When Ge substituting for Si (14-fold site) in TiTaSi4 (space group F222) (1 in 24) is calculated with SevenNet-l3i5 (machine-learned potential), the substitution energy is 0.29 eV.
We ran PW91 on orthorhombic platinum monosilicide(0 0 1) (space group Pnma, no. 62) (thickness t = 8.9 Å) and found that its work function is 4.85 eV. Experiment gives PtSi (Pnma) a work function of 4.97 eV.
We ran DFT (PBEsol) on orthorhombic FeMgF4(1 0 0) (space group Cmmm, no. 65) (thickness t = 6.7 Å) and found that its net moment is 0.67 μB/atom.
When tetragonal ZnCd2Se3(1 0 0) (space group I-4m2, no. 119) (thickness t = 6.4 Å) is calculated with HSE06@PBE, the electron affinity is 3.92 eV.
We ran rev-vdW-DF2 on a (1 0 0) slab of tetragonal YNi2B2C (yttrium nickel borocarbide) (space group I4/mmm, no. 139) (thickness t = 5.3 Å) and found that its computed band gap is 0.00 eV. As measured, bulk YNi2B2C (I4/mmm) has a band gap of 0 eV (a metal, no gap).
When a (111) film of K (about 12 Å thick, with Na for the outermost K) is calculated with DFT (PBE), the mean distance to the nearest neighbour is 4.186 Å, the height between the outermost atoms is 9.491 Å and the distance from a replaced site to the nearest atom of the rest of the film is 4.017 Å.
We ran PBE+D4 on a neutral interstitial Li atom (Li_i) in cubic barium difluoride (F-rich limit, 24-atom supercell) (remark: doubtful: it includes the strain energy of another functional's geometry) and found that its defect formation energy is 2.12 eV.
When wurtzite SiGe(11-20) (slab thickness 9.9 Å, H-passivated) is calculated with DFT (r2SCAN), the electron affinity is 3.17 eV.
We ran MACE-MPA-0 (machine-learned potential) on B1 aluminium nitride(0 0 1) (thickness t = 6.1 Å) and found that its surface energy is 1.24 J/m2.
We ran DFT (PBE) on F substituting for O in GaAlO3 (space group R3c) (16.7% F) and found that its computed widest gap near the Fermi level is 2.232 eV and its computed gap between filled and empty levels is 0.000 eV. In the lab, GaAlO3 (alloy, R-3c) shows a band gap of 6.45 eV (film, XPS energy-loss onset).
When orthorhombic SnIn3Cu4 (space group Pmm2, no. 25) is calculated with DFT (PBEsol), the density of states within about 0.4 eV of the Fermi level is 0.329 states/eV per atom.
We ran DFT (PBE) on a neutral interstitial B atom (B_i) in beta′-AgZn (space group Pm-3m, no. 221) (32 atoms per supercell) and found that its density of states within about 0.4 eV of the Fermi level is 0.261 states/eV per atom.